DFT results

triclinic Rb$_4$TiO$_4$ (space group P$\bar{1}$) (start: r²SCAN) was studied in G0W0@r²SCAN, where its min. E$_g$^dir (G0W0, r2SCAN start) equals 5.14 eV and its difference between the direct and fundamental band gaps (G0W0 from r2SCAN) equals 0.09 eV.
Within G0W0@r²SCAN, hexagonal BaBe$_3$O$_4$ (space group P6$_3$22) is found to have a min. E$_g$^dir (G0W0, r2SCAN start) of 6.90 eV and a difference between the direct and fundamental band gaps (G0W0 from r2SCAN) of 0.18 eV.
monoclinic NaAs$_2$F$_7$ (space group C2) was studied in G0W0@r²SCAN, where its min. E$_g$^dir (G0W0, r2SCAN start) equals 8.91 eV and its difference between the direct and fundamental band gaps (G0W0 from r2SCAN) equals 0.15 eV.
trigonal actinium(III) oxide (space group P$\bar{3}$m1) was studied in G0W0@r²SCAN, where its min. E$_g$^dir (G0W0, r2SCAN start) equals 5.50 eV and its difference between the direct and fundamental band gaps (G0W0 from r2SCAN) equals 0.26 eV.
Within G0W0@r²SCAN, layered perovskite potassium tetrafluorozincate is found to have a min. E$_g$^dir (G0W0, r2SCAN start) of 10.49 eV and a difference between the direct and fundamental band gaps (G0W0 from r2SCAN) of 1.72 eV.
Within G0W0@r²SCAN, PbHfO3 (space group R3c) (start: r²SCAN) is found to have a min. E$_g$^dir (G0W0, r2SCAN start) of 4.49 eV and a difference between the direct and fundamental band gaps (G0W0 from r2SCAN) of 0.00 eV. Experiment gives PbHfO3 (perovskite, Pbam) a band gap of 3.4 eV (optical measurement).
tetragonal BaBe$_2$N$_2$ (space group I4/mcm) (start: r²SCAN) was studied in G0W0@r²SCAN, where its min. E$_g$^dir (G0W0, r2SCAN start) equals 2.76 eV and its difference between the direct and fundamental band gaps (G0W0 from r2SCAN) equals 0.05 eV.
hexagonal InAlO$_3$ (space group P6$_3$/mmc) (start: r²SCAN) was studied in G0W0@r²SCAN, where its min. E$_g$^dir (G0W0, r2SCAN start) equals 5.17 eV and its difference between the direct and fundamental band gaps (G0W0 from r2SCAN) equals 0.42 eV.
tetragonal zirconium germanate (space group I4$_1$/amd) was studied in G0W0@r²SCAN, where its min. E$_g$^dir (G0W0, r2SCAN start) equals 6.89 eV and its difference between the direct and fundamental band gaps (G0W0 from r2SCAN) equals 0.00 eV.
Within G0W0@r²SCAN, monoclinic Sr$_4$Ca$_2$Se$_3$Cl$_6$ (space group C2/m) is found to have a min. E$_g$^dir (G0W0, r2SCAN start) of 5.80 eV and a difference between the direct and fundamental band gaps (G0W0 from r2SCAN) of 0.06 eV.
rhombohedral cesium germanium trichloride (start: r²SCAN) was studied in G0W0@r²SCAN, where its min. E$_g$^dir (G0W0, r2SCAN start) equals 3.38 eV and its difference between the direct and fundamental band gaps (G0W0 from r2SCAN) equals 0.00 eV.
Within G0W0@r²SCAN, cubic RbMgBO$_3$ (space group P2$_1$3) is found to have a min. E$_g$^dir (G0W0, r2SCAN start) of 7.98 eV and a difference between the direct and fundamental band gaps (G0W0 from r2SCAN) of 0.16 eV.
orthorhombic aluminium oxychloride (space group Pmmn) was studied in G0W0@r²SCAN, where its min. E$_g$^dir (G0W0, r2SCAN start) equals 9.29 eV and its difference between the direct and fundamental band gaps (G0W0 from r2SCAN) equals 0.13 eV.
ScBO3 (space group C2/c) was studied in G0W0@r²SCAN, where its min. E$_g$^dir (G0W0, r2SCAN start) equals 7.38 eV and its difference between the direct and fundamental band gaps (G0W0 from r2SCAN) equals 0.06 eV.
tetragonal SrNdGaO$_4$ (space group I4mm) was studied in G0W0@r²SCAN (remark: 4f levels left out), where its min. E$_g$^dir (G0W0, r2SCAN start) equals 6.03 eV and its difference between the direct and fundamental band gaps (G0W0 from r2SCAN) equals 0.32 eV.
ReO3-type scandium trifluoride was studied in G0W0@r²SCAN, where its min. E$_g$^dir (G0W0, r2SCAN start) equals 12.21 eV and its difference between the direct and fundamental band gaps (G0W0 from r2SCAN) equals 0.52 eV.
Sr2(CN2)Cl2 (space group C2/m) was studied in G0W0@r²SCAN, where its min. E$_g$^dir (G0W0, r2SCAN start) equals 7.01 eV and its difference between the direct and fundamental band gaps (G0W0 from r2SCAN) equals 0.44 eV.
Within G0W0@r²SCAN, Th2COF2 (space group P2/m) (start: r²SCAN) is found to have a min. E$_g$^dir (G0W0, r2SCAN start) of 2.82 eV and a difference between the direct and fundamental band gaps (G0W0 from r2SCAN) of 0.15 eV.
trigonal potassium hexafluoroplatinate(IV) (space group P$\bar{3}$m1) was studied in G0W0@r²SCAN, where its min. E$_g$^dir (G0W0, r2SCAN start) equals 7.05 eV and its difference between the direct and fundamental band gaps (G0W0 from r2SCAN) equals 0.02 eV.